DFT results

RbVBr$_3$ [P6$_3$/mmc, no. 194], +0.75% uniaxial deformation along [1-100] by MACE-MPA-0 (machine-learned potential) -> volume 33 Å3/atom; vs measured: unstrained RbVBr3 (P63/mmc): volume = 29.85 Å³/atom (diffraction)
AgNi$_2$InSb [P3m1, no. 156] by PET-OMat-S (machine-learned potential) -> volume 17 Å3/atom
RhPt$_3$ [Pmmn, no. 59] by DFT (PBEsol) -> volume 15 Å3/atom
Ru$_2$Sn$_3$Pb [Fmm2, no. 42] by DFT (PBEsol) (remark: without LO-TO splitting) -> highest-frequency Γ mode without LO–TO splitting 221 cm-1